First-principles data

According to DD-PBE0, SrPdBi2O6 (R3) has a theoretical band gap of 1.90 eV.

At the RS-DDH level, C6H7N3O3 (P2_1/c) shows a theoretical band gap of 5.79 eV.

At the DFT-r2SCAN level, HgBr2 (Cmc21) shows a theoretical band gap of 2.71 eV. Experiment gives it a band gap of 3.5 eV (end member of Hg(Br,I)2 series).

According to HSE06+D3(BJ), LiGaSe2 (Pccm) has a theoretical band gap of 2.54 eV. As measured, LiGaSe2 (Pna21) has a band gap of 3.3 eV (powder, diffuse reflectance).

According to DFT-HSE06, Sc2CF2 (P-3m1) has a theoretical band gap of 1.86 eV.

At the B1WC level, In5Ga3Te4Se4 (P3m1) shows a theoretical band gap of 0.70 eV.

At the N12-SX level, MgHgSi2As4 (Aem2) shows a theoretical band gap of 0.83 eV.

According to DFT-r2SCAN, 4H-GeC (P6_3mc) (-4.5% strain along the [0001] axis, no transverse cell relaxation) has a theoretical band gap of 2.06 eV.

At the DFT-HSE06 level, Li4Ge2S5O (Cm) shows a theoretical band gap of 1.63 eV.

At the DFT-HSE06 level, tetragonal La2CoO4 (I4/mmm) (remark: doubtful: the run may have ended in a false, metastable or unconverged electronic or spin state) shows a theoretical band gap of 1.99 eV.

According to LAK, cubic TiS2 (-2.4% strain along the [001] axis, no transverse cell relaxation) has a theoretical band gap of 0.00 eV. Experimentally, unstrained TiS2 (CdI2 type, P-3m1) has a band gap of 0.3 eV (single crystal).

According to CAM-B3LYP, Cs2CuBrCl6 (I4/mmm) has a theoretical band gap of 4.17 eV.

According to DFT-r2SCAN, BeZnSeTe (Pmm2) ((010) biaxial strain, ε = -3%) has a theoretical band gap of 1.50 eV.

According to GW (G0W0@r2SCAN), Cs2NiTeO6 (P-3m1) (at 16 gigapascals) has a theoretical band gap of 3.91 eV.

According to RS-DDH, C20H10N2 (P-1) has a theoretical band gap of 2.30 eV.

At the DFT-HSE06 level, InAl4N2P3 (R3m) ((0001) in-plane biaxial strain of +2%, no out-of-plane cell relaxation) shows a theoretical band gap of 0.63 eV.